AlNdSrGeO₆ (P4₂/m, No. 84) / HSE (remark: 4f levels left out) / theoretical bandgap energy: 5.40 eV
Sc3GeS2 (Immm) / r²SCAN / theoretical bandgap energy: 0.00 eV
MgCd11Zn11BeO24 (P1) / B3LYP / theoretical bandgap energy: 2.08 eV
Ti₃HBr₅ (Cm, No. 8) / HSE / theoretical bandgap energy: 1.15 eV
Mg₃Y₆O₂N₂Se₆F₂ (P-1, No. 2) / HSE / theoretical bandgap energy: 3.50 eV
AgSbO3 (F-43m) / HSE / theoretical bandgap energy: 1.90 eV [expt.: AgSbO3 (phase not stated): band gap = 2.3 eV]
Li3MgTaO5 (P-1) / G0W0 with spin-orbit coupling / theoretical bandgap energy: 6.86 eV
Ga2O3 (P61) / HSE / theoretical bandgap energy: 4.52 eV [expt.: Ga2O3 (C2/m): band gap = 4.8 eV (approximate)]
scandium gallium oxide (ScGaO₃) (Pnma, No. 62) / HSEsol / theoretical bandgap energy: 6.44 eV
HfSnO4 (Pmmm) / HSE / theoretical bandgap energy: 3.02 eV
ruthenium hafnium germanide (Ru₂HfGe) (Fm-3m, No. 225) / HSE / theoretical bandgap energy: 0.53 eV
barium disulfide (BaS₂) (C2/c, No. 15) / HSE / theoretical bandgap energy: 2.72 eV [expt.: BaS2 (C2/c): band gap = 2.72 eV (nanostructure, diffuse reflectance)]
La4Si2AsO8Cl (P21/m) / HSE / theoretical bandgap energy: 3.16 eV
Pb6Zr15N10 (P-3m1) / r²SCAN / theoretical bandgap energy: 0.00 eV
CoScS (F-43m) / DD-r2SCANH / theoretical bandgap energy: 1.40 eV
sodium stannate (Na₂SnO₃) (Cmcm, No. 63) / r²SCAN / theoretical bandgap energy: 2.61 eV [expt.: Na2SnO3 (C2/c): band gap = 4.2 eV (powder, diffuse reflectance at room temperature)]
B1 yttrium arsenide / r²SCAN / theoretical bandgap energy: 0.00 eV
In₂PbSrGe₈N₁₄ (P3, No. 143) / DD-RSH-CAM with spin-orbit coupling / theoretical bandgap energy: 3.28 eV
Li3Hf9Ni3Pd5PtAl3Sn6 (Cm) / HSE / theoretical bandgap energy: 0.62 eV
titanium vanadium molybdenum oxide (TiV₂MoO₁₀) (Pc, No. 7) / HSE / theoretical bandgap energy: 3.27 eV
NaNdO2 (I41/amd) / HSE (remark: 4f levels left out) / theoretical bandgap energy: 4.93 eV
Sc2Al2C3 (R-3m) / r2SCANh / theoretical bandgap energy: 0.66 eV
Al₂ZnMgAs₂Te₂ (P-42₁m, No. 113) / HSE / theoretical bandgap energy: 2.39 eV
RhTlGeS₄ (R-3, No. 148) / r²SCAN / theoretical bandgap energy: 1.36 eV
yttrium ruthenate (Y₂Ru₂O₇) (Fd-3m, No. 227) / HSE / theoretical bandgap energy: 1.58 eV
Sr16Bi7PdSc7HfO48 (P-1) / r2SCANh / theoretical bandgap energy: 2.44 eV
rubidium zinc selenide (Rb₂ZnSe₂) (Ibam, No. 72) / HSE / theoretical bandgap energy: 3.17 eV
Ti₂Lu₂O₅Se₂ (I4/mmm, No. 139) / HSE / theoretical bandgap energy: 1.22 eV
hafnium tantalum oxide (HfTa₉O₂₅) (P-1, No. 2) / r²SCAN / theoretical bandgap energy: 0.80 eV
zinc titanium nitride (ZnTiN₂) (P-4m2, No. 115) / HSE / theoretical bandgap energy: 2.68 eV
TlSiAsO6 (P312) / HSE / theoretical bandgap energy: 3.01 eV
aluminum antimonide (AlSb) (P6₃mc, No. 186) / HSE / theoretical bandgap energy: 1.73 eV [expt.: AlSb (F-43m): band gap = 1.6 eV (300 K)]